{"compound": "YbO (ytterbium monoxide)", "space_group": "Fm-3m", "method": "r²SCAN", "volume [Å³/atom]": 13.6, "experiment": "volume = 14.35 Å³/atom (diffraction)"}
{"compound": "spinel zirconium(IV) nitride", "method": "GGA-PBE", "mean electron mass [m_e]": 0.26}
{"compound": "W2N", "space_group": "I41/amd", "method": "SCAN", "density of states within about 0.2 eV of the Fermi level [states/eV per atom]": 0.549}
{"compound": "Mg2SiGeO6", "space_group": "R3", "system": "+1.5% biaxial strain in the (0001) plane", "method": "GW (G₀W₀@PBE)", "theoretical band gap [eV]": 7.18}
{"compound": "Al3Co", "space_group": "Pm-3m", "method": "GGA-PBEsol", "volume [Å³/atom]": 13.3}
{"compound": "Fe2Pt3Ni3", "space_group": "P4mm", "system": "+2% uniaxial strain along [001]", "method": "AM05", "net moment [μB/atom]": 1.14}
{"compound": "O4SiSn", "space_group": "P2_1", "method": "r2SCAN0", "theoretical smallest direct gap [eV]": 6.138}
{"compound": "Cd2O3Sr", "space_group": "Cmmm", "system": "same cell size and shape as SrMn2O3", "method": "GGA-PBEsol", "density of states within about 0.2 eV of the Fermi level [states/eV per atom]": 0.239}
{"compound": "NVZr3", "space_group": "Cmcm", "method": "optB88-vdW", "net moment [μB/atom]": 0.42}
{"compound": "MoO6W", "space_group": "P2_1/m", "method": "WC", "theoretical smallest direct gap [eV]": 1.844}
{"compound": "HfO6Pb2Ti", "space_group": "P4mm", "method": "HSE", "theoretical smallest direct gap [eV]": 4.014}
{"compound": "BaPb", "space_group": "Cmcm", "system": "biaxial ε∥ = +0.8%, (001) plane", "method": "GGA-PBEsol", "lattice constant a [Å]": 5.350, "lattice constant b [Å]": 12.77, "lattice constant c [Å]": 4.769, "density [g/cm³]": 7.022, "mean distance to the nearest neighbour [Å]": 3.379, "shortest distance from Pb to its first shell of neighbours [Å]": 3.104, "experiment": "BaPb (Cmcm): a = 5.29, b = 12.6, c = 4.78 Å (on the paper's own axes)"}
{"compound": "BiNa2O6V", "space_group": "R3", "system": "same cell size and shape as Na2BiNbO6", "method": "GGA-PBEsol", "remark": "doubtful", "hole mass (harmonic mean over directions) [m_e]": 3.364}
{"compound": "Ge9Sn2Si", "space_group": "Cm", "system": "+1.5% uniaxial strain along [001], other dimensions held", "method": "DFT-LDA", "mean distance to the nearest neighbour [Å]": 2.452, "shortest distance from Sn to its first shell of neighbours [Å]": 2.584, "longest distance from Sn to its first shell of neighbours [Å]": 2.616}
{"compound": "LaO12Pb3Ta3", "space_group": "R3m", "method": "GGA-PBEsol", "theoretical band gap [eV]": 2.89}
{"compound": "In8Te2Se3S3", "space_group": "P3m1", "system": "-0.8% uniaxial strain along [1-100]", "method": "optB88-vdW", "remark": "doubtful: the gap is so narrow that the bands may be crossed or inverted", "theoretical smallest direct gap [eV]": 0.028}